Calculated properties

GW (G0W0 from PBE) run on In2O3 (P-3m1) finished: calculated minimum vertical band gap = 1.295 eV; vs observed: In2O3 (cubic, Ia-3): band gap = 2.8 eV
PBE0 run on TiO₂ (No. 152) finished: calculated minimum vertical band gap = 5.928 eV; vs observed: TiO2 (anatase, I41/amd): smallest direct gap = 3.5 eV
PBE0 run on Ba₃HfSn₂O₉ (No. 123) finished: calculated minimum vertical band gap = 3.746 eV
GW (G0W0 from PBE) run on CaCl2 (Fm-3m) finished: calculated minimum vertical band gap = 7.773 eV; vs observed: CaCl2 (Pnnm): band gap = 10.5 eV (single crystal, XPS and quantum yield)
HSE06@PBE run on Cd₂InGa₃O₈ (No. 166) finished: calculated minimum vertical band gap = 2.959 eV
PBE0@PBE run on stishovite (SiO2) (P42/mnm) finished: calculated minimum vertical band gap = 7.905 eV; vs observed: optical gap = 8.75 eV (single crystal, 290 K, optical absorption threshold)
HSE06 hybrid DFT run on InSc₃N₄ (No. 123) finished: calculated minimum vertical band gap = 1.383 eV
HSE06@PBE run on BiYO₂Te (No. 107), under uniaxial strain of +2.4% in the [100] direction finished: calculated minimum vertical band gap = 1.939 eV
HSE06@PBE run on paraelectric CsH₂PO₄ finished: calculated minimum vertical band gap = 7.304 eV
rVV10 run on demicheleite-(Br) (BiSBr) finished: calculated minimum vertical band gap = 1.824 eV; vs observed: BiSBr (Pnma): smallest direct gap = 2.03 eV (film, photothermal deflection spectroscopy)
r2SCAN meta-GGA run on Mg₃Zn₂S₃Se₂ (No. 8) finished: calculated minimum vertical band gap = 2.956 eV
HSEsol run on TiSnSi2O8 (P3), at 3 GPa finished: calculated minimum vertical band gap = 5.460 eV
GW (G0W0 from PBE) run on ScLuO₃ (No. 156) (remark: doubtful) finished: calculated minimum vertical band gap = 4.450 eV
GGA-PBEsol run on Cu₂InScO₄ (No. 164), cell parameters taken from Cu₂InAlO₄ finished: calculated minimum vertical band gap = 1.373 eV
GW (G0W0 from PBEsol) run on KLiSe₂ (No. 194) finished: calculated minimum vertical band gap = 1.954 eV
r2SCAN+D4 run on CaH2O2 (P-3m1), +4.5% biaxial strain in the (0001) plane, other dimensions held finished: calculated minimum vertical band gap = 4.483 eV
HSEsol run on SbFeO3 (R3c) finished: calculated minimum vertical band gap = 3.455 eV, maximum local spin moment = 3.908 Bohr magnetons
GGA-PBE run on TiZr₄O₁₀ (No. 139) finished: calculated minimum vertical band gap = 1.564 eV
DFT-LDA run on NaNbO₂S (No. 123) finished: calculated minimum vertical band gap = 0.864 eV
GW (G0W0 from PBE) run on wurtzite ZnS (No. 186) finished: calculated minimum vertical band gap = 3.163 eV; vs observed: band gap = 3.91 eV (2H, 2 K, gap at Gamma)
HSE06@PBE run on Si₃GeO₈ (No. 5), cell parameters taken from SnSi₃O₈ finished: calculated minimum vertical band gap = 6.702 eV
HSE06@PBE run on Zn2SeTe (R3m) finished: calculated minimum vertical band gap = 1.361 eV; vs observed: ZnSe0.5Te0.5 (alloy, F-43m): band gap = 2.12 eV
DFT-LDA run on LiBaP (No. 189) finished: calculated minimum vertical band gap = 0.590 eV
DFT-LDA run on LaGaO₃ (No. 140) finished: calculated minimum vertical band gap = 3.615 eV; vs observed: LaGaO3 (Pnma): band gap = 4.4 eV